DFT results

stannite-type copper zinc germanium selenide, +2% equibiaxial strain in (001) | MACE-MPA-0 (machine-learned potential) (remark: without LO-TO splitting) | highest phonon wavenumber at q = 0 (without LO–TO splitting) 237 cm^-1
Pt$_{2}$AsTe (P$\bar{6}$m2) | MACE-MPA-0 (machine-learned potential) (remark: doubtful: the cell is unstable against strain in DFT) | elastic stiffness coefficient c$_{11}$ 171.9 GPa | elastic stiffness coefficient c$_{12}$ 134.0 GPa | elastic stiffness coefficient c$_{13}$ 104.2 GPa | elastic stiffness coefficient c$_{33}$ 218.2 GPa | elastic stiffness coefficient c$_{44}$ -1.38 GPa
ThRbCsGeS$_{4}$ (P2/m) | r2SCAN | orientationally averaged effective hole mass (harmonic average) 0.668 m_e
Sc2Ni2Si (Immm), -1.5% biaxial strain in the (001) plane | HSE06 (remark: without LO-TO splitting) | highest phonon wavenumber at q = 0 (without LO–TO splitting) 397 cm^-1
PbSrAg$_{4}$O$_{4}$ (C2) | PBEsol | average distance from Pb to its 4 nearest neighbors 2.326 Å | average distance from Sr to its 4 nearest neighbors 2.417 Å
AuTi$_{2}$C (R3m) | r2SCAN | formation energy from the elements -0.7 eV per atom
Hf2SnSSe5 (P3m1) | r²SCAN+rVV10 | mean atomic volume 25 Å³/atom
Pb$_{2}$Sb$_{2}$O$_{7}$ (lead antimonate) (C2/m) | HSE06 (remark: doubtful) | average electron effective mass 0.53 m_e
Cu$_{2}$Ni$_{3}$Ge (Cmmm) | r2SCAN | calculated bandgap energy 0.0 eV
dhcp palladium | r²SCAN+rVV10 | mean magnitude of the group velocity on the Fermi surface 2.439 10⁵ m/s | isotropically averaged Drude plasma energy 5.880 eV | unscreened plasma energy in the basal plane 6.409 eV | direction-averaged ρλ 4.815 10⁻¹⁶ Ω m² | (ρλ)_ab 4.157 10⁻¹⁶ Ω m² | (ρλ)_c 7.048 10⁻¹⁶ Ω m² [observed: Pd (Fm-3m): plasma energy 5.46 eV (Drude fit by eye to infrared optical constants), plasma energy 5.5 eV]
RhAgRb$_{2}$H$_{6}$ (P$\bar{3}$m1), -1.5% equibiaxial strain in (0001) | r²SCAN+D3(BJ)-ATM | lowest zone-center optical phonon frequency (negative if imaginary) 20.23 cm^-1 | mean clamped-ion dielectric constant 3.525 | polarization-averaged long-wavelength refractive index 1.878 | birefringence Δn (n$_{e}$ − n$_{o}$) 0.392
VTi$_{2}$Si$_{3}$ (Amm2), +1.6% equibiaxial strain in (100) | TASK | N(E) within ~0.2 eV of E$_{F}$ 0.546 states/eV per atom
Li2Ga2S3Se (C2) | PET-OMAD-S (machine-learned potential) (remark: without LO-TO splitting) | highest phonon wavenumber at q = 0 (without LO–TO splitting) 383 cm^-1
Ga$_{2}$AlLi$_{3}$O$_{6}$ (C2/m) | PBEsol | bulk modulus B 137 GPa
In$_{2}$ZnSiN$_{4}$ (I$\bar{4}$2m) | PET-MAD-S 1.6 (machine-learned potential) | mean atomic volume 13 Å³/atom
RuO$_{2}$ (ruthenium dioxide) (P4$_{2}$/mnm), shear strain of +2.25% between the [100] and [001] directions | HSE06 | calculated bandgap energy 0.0 eV [observed: unstrained RuO2 (rutile, P42/mnm): band gap 0 eV (metallic, no gap)]
AlCdSiN$_{3}$ (P2$_{1}$), -3% equibiaxial strain in (100) | SevenNet-0 (machine-learned potential) (remark: without LO-TO splitting) | highest phonon wavenumber at q = 0 (without LO–TO splitting) 896 cm^-1
InLiSi$_{2}$O$_{6}$ (C222) | HSE06+BSE | exciton binding energy (lowest direct state) 1.425 eV | lowest bright exciton energy 4.275 eV | BSE refractive index at 589 nm 1.707
Mg5S3Te2 (I-4m2) | HSE06 | calculated bandgap energy 2.8 eV
Rh$_{2}$Cr (P6$_{3}$/mmc) | SevenNet-l3i5 (machine-learned potential) | polycrystalline shear modulus in the Voigt-Reuss-Hill approximation 68.01 GPa | Young's modulus (Voigt–Reuss–Hill average) 184.0 GPa | elastic stiffness coefficient c$_{11}$ 287.9 GPa | elastic stiffness coefficient c$_{12}$ 177.4 GPa | elastic stiffness coefficient c$_{13}$ 147.1 GPa | elastic stiffness coefficient c$_{33}$ 353.8 GPa
Mn3ZnC (Pm-3m), +2.4% biaxial strain in the (110) plane, other dimensions held | HSE06 (remark: doubtful) | E$_{strained}$ − E$_{unstrained}$ 13.10 meV/atom
Cs3Ag2Cl2Br3 (I4/mmm), -2% uniaxial strain along [110] | r2SCAN | mean atomic volume 37 Å³/atom
TiGe$_{3}$O$_{8}$ (C222) | LAK (remark: doubtful: it includes the strain energy of another functional's geometry) | energy relative to the composition-weighted average of TiO$_{2}$ and GeO$_{2}$ in their I41/amd forms 14.01 meV/atom
Al$_{5}$Ag$_{3}$ (Pmm2) | LDA | mean atomic volume 16 Å³/atom
TiAg$_{2}$Cs$_{2}$S$_{4}$ (C222) | PBEsol | bulk modulus B 28 GPa
MgBa$_{2}$S$_{2}$I$_{2}$ (I4/mmm) | BLYP+D3(BJ) | formation energy from the elements -2.4 eV per atom
K$_{3}$Rb$_{3}$OSe$_{2}$ (Fmm2) | SevenNet-0 (machine-learned potential) | formation energy from the elements -1.0 eV per atom
CaMg2Pt3 (P4/mmm), on the lattice of CaMg2Au3 | HSE06 | calculated bandgap energy 0.0 eV
ordered Cd$_{0.4}$Zn$_{0.6}$Se$_{0.6}$Te$_{0.4}$ (R3m) | HISS+SOC | calculated bandgap energy 0.9 eV
double perovskite YBa$_{2}$SbO$_{6}$ | HISS+SOC | mean atomic volume 15 Å³/atom
CuPtW (P4/nmm), -1% equibiaxial strain in (110) | HISS+SOC | N(E) within ~0.2 eV of E$_{F}$ 0.283 states/eV per atom | E$_{strained}$ − E$_{unstrained}$ 2.331 meV/atom | average in-plane stress (σ$_{xx}$ + σ$_{yy}$)/2 (tensile > 0) -2.726 GPa
ordered In$_{0.2}$Al$_{0.8}$Sb$_{0.6}$As$_{0.4}$ (I$\bar{4}$m2) | LDA (remark: without LO-TO splitting) | highest phonon wavenumber at q = 0 (without LO–TO splitting) 350 cm^-1